Computed values

Q: What does DFT (r2SCAN) give for NaCP (#9)?
A: The maximum zone-centre vibrational frequency of the computational cell is 1244 cm-1.

Q: What does PET-MAD-S 1.6+D3(BJ) (machine-learned potential) give for SrOBr (#12) (under 3 GPa pressure)?
A: The lowest ω_opt(Γ) (< 0 if imaginary) is 84.12 cm-1.

Task: estimate the WC result for TiAuGa (F-43m).
Answer: average electron effective mass 0.70 m_0

Task: estimate the HSE12s result for HfTaGa (#129).
Answer: calculated band gap 0.00 eV

Task: estimate the DFT-PBEsol result for MgSc2Sn (P4/mmm).
Answer: volume 21.6 Å³ per atom

Task: estimate the DFT-PBEsol result for Cu2Au2Ag (#15) (remark: without LO-TO splitting).
Answer: highest optical phonon frequency at Γ 212 cm-1

Q: What does TPSS give for ThNF (#166) (+1.5% equibiaxial strain in (0001))?
A: The calculated minimum direct band gap is 2.303 eV.
In the lab, unstrained ThNF (R-3m) shows a band gap of 3.0 eV (approximate experimental value).

Task: estimate the PET-MAD-S 1.6 (machine-learned potential) result for Cd6S2Te3Se (#8).
Answer: lowest ω_opt(Γ) (< 0 if imaginary) 25.33 cm-1

Q: What does hybrid DFT (HSE06) give for Ir3PtSn8 (#221) (remark: doubtful)?
A: The D(E) averaged from about 0.4 eV below to about 0.4 eV above EF is 0.260 states/eV per atom.

Task: estimate the DD-PBE0 result for Ra2ZnF6 (#164).
Answer: calculated band gap 10.16 eV

Q: What does DFT-PBEsol give for ordered Ga0.75Al0.25As0.25Sb0.25P0.5 (#25)?
A: The isotropic aggregate VP is 5.322 km/s, the S-wave velocity of the polycrystalline material is 3.061 km/s and the Debye temperature derived from elastic moduli is 357.4 K.

Task: estimate the SevenNet-l3i5 (machine-learned potential) result for Zr2Fe2Al (#12).
Answer: volume 16.3 Å³ per atom

Q: What does PET-OMat-S (machine-learned potential) give for ZrWC (P-62m)?
A: The VRH shear modulus G is 98.31 GPa, the Young's modulus (Voigt–Reuss–Hill average) is 258.1 GPa, the elastic stiffness constant C11 is 327.5 GPa, the elastic stiffness constant C12 is 192.7 GPa, the elastic stiffness constant C13 is 162.5 GPa and the elastic stiffness constant C33 is 378.8 GPa.

Q: What does DFT (LDA) give for Y3InO (#221)?
A: The D(E) averaged from about 0.4 eV below to about 0.4 eV above EF is 0.557 states/eV per atom.

Task: estimate the optB88-vdW result for ordered CeMnSi0.25Ge0.75 (#107) (under 20 GPa pressure).
Answer: D(E) averaged from about 0.4 eV below to about 0.4 eV above EF 1.722 states/eV per atom

Task: estimate the rVV10 result for NiPtAl2 (#123) (uniaxially strained by -1.6% along [001]).
Answer: lowest ω_opt(Γ) (< 0 if imaginary) 101.8 cm-1